Calculated properties

At the r2SCAN+D3(BJ) level, a monoclinic Y2Nb2C3(001) slab (C2/m, #12) (10.9 Å film) shows a DOS within ~0.2 eV of E_F of 0.411 states/eV per atom.

At the GGA-PBEsol level, a hexagonal Be2Hf(11-20) slab (P6/mmm, #191) (7.5 Å film) shows a workfunction of 4.3 eV.

At the BEEF-vdW level, a Cd-on-Ca substitution (CdCa) in monoclinic BaCaLa2Rh (P2/m, #10) (1 in 6) (remark: doubtful: it includes the strain energy of another functional's geometry) shows a substitutional energy of -0.1 eV.

According to r2SCAN+SOC, tetragonal LaRhPdGa2 (P4/nmm, #129) has a formation energy from the elements of -0.9 eV per atom.

According to r²SCAN, cubic ScPd2Ga (Fm-3m, #225) has a V/N of 16 A^3/atom. Measurements on it find a volume of 15.97 Å³/atom (diffraction).

At the r²SCAN level, In4GaAlN3As3 (Cm) shows a DOS within ~0.4 eV of E_F of 0.147 states/eV per atom and a Ga5AlN3As3–In5AlN3As3 mixing energy (P31m endmembers as reference) of -43.25 meV/atom.

At the GGA-PBEsol level, the (110) surface of Ba2CaSeO6 (Fm-3m) (5.8 Å film) shows an electron affinity of 3.0 eV.

At the r²SCAN level, a tetragonal TiRuRhZn(110) slab (P4mm, #99) (8.6 Å film) shows a ⟨d_NN⟩ of 2.545 angstrom, a film thickness measured between the outermost atomic centers of 6.670 angstrom and a min. internuclear distance of 2.504 angstrom.

According to GGA-PBEsol, a S-on-B substitution (SB) in tetragonal Mn2B (I4/mcm, #140) (1 in 8) has a DOS within ~0.4 eV of E_F of 1.041 states/eV per atom.

At the GGA-PBEsol level, monoclinic HfSc5Ru8In2 (P2/m, #10) shows a compression modulus of 172 GPa.

At the r²SCAN level, a (101) film of Mg2PdSn2 (about 9 Å thick (on the ordered crystal's own axes), with Zn for the outermost Mg) shows a workfunction of 4.1 eV.

According to GGA-PBEsol, a tetragonal Cs2PoCl2Br4(101) slab (I4/mmm, #139) (6.3 Å film) has a surface energy per unit area of 0.1 J/m^2.

According to AM05, hexagonal Y2PtSi3 (P6/mmm, #191) has a DOS within ~0.4 eV of E_F of 0.336 states/eV per atom.

At the r2SCAN+rVV10 level, a Re-on-Hf substitution (ReHf) in CdI2-type HfS2 (1 in 9) shows a substitutional energy of 4.9 eV.

At the GGA-PBEsol level, a Ru-on-Sc substitution (RuSc) in monoclinic wolframite ScNbO4 (1 in 4) shows a substitutional energy of 7.9 eV.

At the r²SCAN level, monoclinic Co2NiAgAl4 (C2/m, #12) shows a DOS within ~0.4 eV of E_F of 0.452 states/eV per atom.